Simulation summary

At the DFT-PBEsol level, trigonal ordered RbGeP0.5As0.5 (P3m1, #156) shows a compression modulus of 36 GPa.

According to DFT-PBEsol, Mn2SeTe (P3m1) (remark: not the ground state; without LO-TO splitting) has a highest Γ-point phonon frequency of 218 cm⁻¹.

At the DFT (r2SCAN) level, NiAs-type PtSn shows a c13 of 93.09 GPa, a c33 of 301.2 GPa, a c44 of 63.15 GPa, a Poisson's ratio from the Hill-averaged bulk and shear moduli of 0.350, an aggregate compressional wave velocity V_P of 4.049 km/s and a polycrystalline transverse sound velocity of 1.946 km/s.

According to DFT (r2SCAN), tetragonal LiNbIrAl (P4222, #93) has a mass density of 8.922 g/cm³, an average nearest-neighbor distance of 2.687 Å, an a-axis lattice constant of 5.815 Å and a unit cell dimension c of 7.023 Å.

At the vdW-DF3-opt1 level, monoclinic ordered Sr0.5Ca0.5P2 (C2, #5) (under 3 GPa) (remark: doubtful: the k-mesh, or the interpolation on it, may be too coarse) shows an electronic DOS in a window of about ±0.2 eV centered on the Fermi energy of 0.265 states/eV per atom.

According to SOGGA, CuAl2-type Ta2Ni (I4/mcm, #140) has an average volume per atom of 15.1 Å³ per atom. In experiments on it, the volume is 15.55 Å³/atom (diffraction).

According to vdW-DF-C09, La2AsBr2 (P-3m1) has an electronic DOS in a window of about ±0.2 eV centered on the Fermi energy of 0.351 states/eV per atom.

According to DFT (r2SCAN), trigonal SrMgAg2In2 (P-3m1, #164) (+0.5% isotropic strain within the (0001) plane) has an a-axis lattice constant of 4.781 Å, a unit cell dimension c of 7.594 Å, a mass density of 6.155 g/cm³, an average nearest-neighbor distance of 2.948 Å, a smallest first-neighbour distance of indium of 2.774 Å and a first-shell In bond distance (max.) of 3.527 Å.

According to DFT-PBEsol, cubic nickel germanide (Pm-3m, #221) has an electronic DOS in a window of about ±0.2 eV centered on the Fermi energy of 0.491 states/eV per atom, an average Fermi velocity of 6.434 10⁵ m/s, a modulus of rigidity (Hill average) of 16.54 GPa, an aggregate Young's modulus Y (VRH) of 47.91 GPa, a Poisson's ratio from the Hill-averaged bulk and shear moduli of 0.448 and an aggregate compressional wave velocity V_P of 4.513 km/s.

According to hybrid DFT (HSE06), rhombohedral Ag6Cu (R-3, #148) has an average volume per atom of 17.0 Å³ per atom.

At the DFT (r2SCAN) level, triclinic TiNbMoAl2 (P-1, #2) shows an electronic DOS in a window of about ±0.2 eV centered on the Fermi energy of 0.706 states/eV per atom.

According to SevenNet-l3i5 (machine-learned potential), orthorhombic FeAlSe3 (Cmc21, #36) (remark: doubtful: it relaxed to a cell whose proportions differ from the given one's by over 8%) has an average volume per atom of 19.7 Å³ per atom.

According to HISS, trigonal Ba2Sc3GaO8 (P3, #143) (in the Ba2Al3GaO8 lattice) has a calculated E_gap of 5.54 eV.

According to DFT (r2SCAN), monoclinic PbSn5Te6 (C2/m, #12) has a ΔH_f of -0.30 eV atom⁻¹.

According to DFT (r2SCAN), hexagonal LuV2 (P6/mmm, #191) has a compression modulus of 112 GPa.

At the EAM (force field) level, orthorhombic Mo2Ni3Au3 (Pmmn, #59) (remark: doubtful: it relaxed to a cell whose proportions differ from the given one's by over 8%) shows a compression modulus of 146 GPa.

According to optPBE-vdW, 1T-palladium diselenide has an electronic DOS in a window of about ±0.2 eV centered on the Fermi energy of 0.431 states/eV per atom, an average Fermi velocity of 5.081 10⁵ m/s, a modulus of rigidity (Hill average) of 19.01 GPa, an aggregate Young's modulus Y (VRH) of 51.07 GPa, a c11 of 121.2 GPa and a c12 of 49.88 GPa.

According to PET-OMat-S (machine-learned potential), orthorhombic Ti3C2N (Immm, #71) (under 3 GPa) has an average volume per atom of 9.9 Å³ per atom.

At the DFT (r2SCAN) level, orthorhombic ZrPtGe (Pnma, #62) (+0.5% isotropic strain within the (001) plane) shows an average volume per atom of 17.2 Å³ per atom. As measured, unstrained ZrPtGe (Pnma) has a volume of 16.91 Å³/atom (295 K, diffraction).

At the DFT-PBEsol level, hexagonal Zr4HfSiN2 (P-6m2, #187) shows an average volume per atom of 16.2 Å³ per atom.

At the PET-OMat-S (machine-learned potential) level, rhombohedral Co2Sb3 (R-3c, #167) shows a ΔH_f of -0.11 eV atom⁻¹.

According to DFT-PBEsol, CsGaO2 (Fd-3m) has an average volume per atom of 18.5 Å³ per atom.

According to MS-PBEl, tetragonal Au5Zn3 (P4/mmm, #123) (+1.5% (001) biaxial strain, out-of-plane dimension fixed) has an electronic DOS in a window of about ±0.2 eV centered on the Fermi energy of 0.235 states/eV per atom.

According to TM, trigonal BaY2Se3 (P-3m1, #164) (ordered variant in P-3m1) (remark: doubtful: it includes the strain energy of another functional's geometry) has an E − E(C2/m ordering) of 20.40 meV per atom.